Computed values

WTa<sub>6</sub>C<sub>7</sub> [C2/m], (100) surface plane, 9.8 Å film; HLE17; average DOS within approximately ±0.2 eV of the Fermi level 0.399 states/eV per atom
Cu3SbSe4 [P-43m], P substituting for Se, 1 in 16; vdW-DF3-opt1 (remark: doubtful: it includes the strain energy of another functional's geometry); ΔE<sub>sub</sub> 0.58 eV
Zr<sub>2</sub>HfAl<sub>4</sub>C<sub>6</sub> [R3m], substitutional Cd impurity at the Al site (CdAl) (site 2 of 4), 1 in 16; DFT (r2SCAN); unit-cell edge length a 3.340 angstrom; unit-cell parameter c 49.43 angstrom; average bond length at the dopant site (4 nearest neighbors) 2.248 angstrom; ΔV<sub>atom</sub>/V<sub>atom</sub> 1.277 %
AlAuTi [I4mm], (110) surface plane, 8.3 Å film; AM05 (remark: doubtful: it includes the strain energy of another functional's geometry); surface energy σ 1.76 J/m²
CoCu2Al [R3m], (11-20) surface, 3.9 Å film; hybrid DFT (HSE06) (remark: doubtful: it includes the strain energy of another functional's geometry); surface energy σ 1.45 J/m²
Zn<sub>4</sub>HgS<sub>3</sub>Se<sub>2</sub> [Imm2], (010) surface plane, 7.9 Å film; DFT (PBEsol); electron affinity 4.17 eV
TaTi<sub>3</sub>C [C2/m], substitutional P impurity at the C site (PC), 1 in 6; DFT (PBEsol); ΔE<sub>sub</sub> 0.32 eV
RaLi<sub>2</sub>GeTe<sub>3</sub>Se [Cm]; MS0 (remark: doubtful: it includes the strain energy of another functional's geometry); enthalpy of mixing ΔH<sub>mix</sub> from the I-42m end members Li<sub>2</sub>RaGeSe<sub>4</sub> and Li<sub>2</sub>RaGeTe<sub>4</sub> 10.03 meV per atom
γ-GaSe, substitutional In impurity at the Se site (InSe) (site 2 of 2), 1 in 14; HSE06+D3(BJ); calculated maximum bandgap in the neighbourhood of the Fermi energy 0.328 eV; calculated electronic gap between occupied and empty levels 0.000 eV; net spin magnetization integrated over the cell 1 μ_B; maximum spin magnetic moment on a single atom 0.163 μ_B; vs observed: undoped GaSe (R3m): band gap 2.0 eV
GaInRb<sub>2</sub>As<sub>2</sub>O [Cm]; DFT (r2SCAN) (remark: doubtful); directional harmonic mean hole mass ⟨1/m<sub>h</sub>*⟩⁻¹ 0.406 mₑ
Os<sub>2</sub>PuSi<sub>2</sub> [I4/mmm], (100) surface plane, 4.1 Å film; DFT (PBEsol); average DOS within approximately ±0.2 eV of the Fermi level 1.903 states/eV per atom; spin polarization P close to the Fermi level 57.33 %
Ni8Ge [I4/mmm]; DFT (r2SCAN); average DOS within approximately ±0.4 eV of the Fermi level 1.036 states/eV per atom; spin polarization P close to the Fermi level -59.02 %; maximum spin magnetic moment on a single atom 0.586 μ_B
RbClF [I4/mmm], (110) surface, 8.4 Å film; DFT (LDA) (remark: doubtful: it includes the strain energy of another functional's geometry); surface energy σ 0.19 J/m²
Rh<sub>4</sub>TiMg<sub>3</sub> [R-3m]; DFT (PBEsol); mean atomic volume 14.5 Å³ per atom
β-MgMoO4 [C2/m], Ga substituting for Mg (site 1 of 2), 1 in 8; DFT (PBEsol); net spin magnetization integrated over the cell 0.936 μ_B; maximum spin magnetic moment on a single atom 0.082 μ_B
Mg<sub>2</sub>GeSi<sub>2</sub>O<sub>8</sub> [C2/m], (001) surface plane, 15.2 Å film; optB88-vdW (remark: doubtful: it includes the strain energy of another functional's geometry); surface energy σ 1.91 J/m²
Pd<sub>3</sub>NbMg<sub>2</sub> [P4/mmm], (101) surface plane, 8.5 Å film; DFT (r2SCAN); vacuum work function 3.86 eV
Ga<sub>2</sub>Ag<sub>2</sub>SSe<sub>3</sub> [C2]; DFT (r2SCAN); average distance d<sub>avg</sub> from Ga to the 4 nearest atoms 2.389 angstrom
IrFeTi<sub>2</sub> [Fm-3m], substitutional Ni impurity at the Fe site (NiFe), 1 in 8; DFT (r2SCAN) (remark: doubtful); average DOS within approximately ±0.4 eV of the Fermi level 0.550 states/eV per atom; maximum spin magnetic moment on a single atom 1.922 μ_B
ZnAuSrSi<sub>2</sub> [I-4m2], (100) surface plane, 8.5 Å film; DFT (LDA) (remark: doubtful: it includes the strain energy of another functional's geometry); surface energy σ 1.11 J/m²
Cd<sub>3</sub>STe<sub>2</sub> [Imm2], (100) surface plane, 11.1 Å film; Stillinger-Weber (force field); surface energy σ 0.65 J/m²
LuAuSi [P-6m2]; DFT (r2SCAN); mean atomic volume 19.0 Å³ per atom; vs observed: volume 18.79 Å³/atom (diffraction)
orthorhombic VBiO<sub>4</sub>; MACE-MPA-0 (machine-learned potential); mean atomic volume 13.7 Å³ per atom; vs observed: volume 13.46 Å³/atom (diffraction)
orthorhombic MnLuO<sub>3</sub>, substitutional Pb impurity at the Mn site (PbMn), 25% Pb; r2SCAN+rVV10; net spin magnetization integrated over the cell 11 μ_B; maximum spin magnetic moment on a single atom 3.322 μ_B
Os<sub>3</sub>CoV<sub>4</sub> [Im-3m]; hybrid DFT (HSE06) (remark: doubtful: it includes the strain energy of another functional's geometry); enthalpy of mixing ΔH<sub>mix</sub> from the Pm-3m end members VCo and VOs -112.2 meV per atom
Cu<sub>5</sub>Co<sub>2</sub> [Immm], (100) surface plane, 4.9 Å film; r2SCAN+rVV10 (remark: doubtful: the run may have ended in a false, metastable or unconverged electronic or spin state); net spin moment 0.55 μB/atom
BiIn [P4/nmm], substitutional Hf impurity at the In site (HfIn), 1 in 16; hybrid DFT (HSE06) (remark: doubtful); ΔE<sub>sub</sub> 0.40 eV
Zr<sub>2</sub>HfCN<sub>2</sub> [I4/mmm]; AM05; average DOS within approximately ±0.4 eV of the Fermi level 0.254 states/eV per atom
Zr<sub>2</sub>Hf<sub>2</sub>Se<sub>4</sub>Te<sub>3</sub>S [Cm]; r2SCAN+D3(BJ); heat of formation -1.40 eV atom⁻¹
Sc<sub>2</sub>N [P6<sub>3</sub>mc], (11-20) surface plane, 6.4 Å film; HISS; average DOS within approximately ±0.2 eV of the Fermi level 0.747 states/eV per atom
Ba<sub>3</sub>Na<sub>3</sub>AsSb<sub>2</sub>, (10-10)-oriented film, about 7 Å thick (on the ordered crystal's own axes); DFT (r2SCAN); electron affinity 2.30 eV
BaRhCu2 [R3m]; hybrid DFT (HSE06) (remark: doubtful: the average over energy may be far from the value at the Fermi level itself, and can even change the other way); average DOS within approximately ±0.4 eV of the Fermi level 0.399 states/eV per atom